r2SCAN+D3(BJ) run on C₅H₁₀N₂O₆ [P2₁] finished: volume per atom = 9 Å³ per atom [lab value: volume 9.01 Å³/atom (80 K, diffraction)]
rev-vdW-DF2 run on ZrO₃ [Cmcm], at 4.5 GPa finished: volume per atom = 11 Å³ per atom
DFT (r2SCAN) run on CdSn₄Se₅ [I4/m], +0.75% biaxial strain in the (001) plane (remark: doubtful: the cells may differ in a second way, such as a distortion that only some of them made, so their differences needn't come from the stated change) finished: volume per atom = 27 Å³ per atom
DFT (PBEsol) run on RuCoPtPd [Pmmm] finished: volume per atom = 13 Å³ per atom
r2SCAN+rVV10 run on FePtPdCu [F4̄3m] finished: volume per atom = 13 Å³ per atom
MACE-MPA-0 (machine-learned potential) run on Cd₃Hg₂ZnTe₆ [P3m1] finished: volume per atom = 36 Å³ per atom
DFT (r2SCAN) run on K₂Cd₂STeSe [Cm], +1.5% biaxial strain in the (001) plane finished: volume per atom = 32 Å³ per atom
PET-OMat-S+D3(BJ) (machine-learned potential) run on ordered Rb₀.₄Na₀.₆Br [C2/m], +0.5% uniaxial strain along [001] finished: volume per atom = 32 Å³ per atom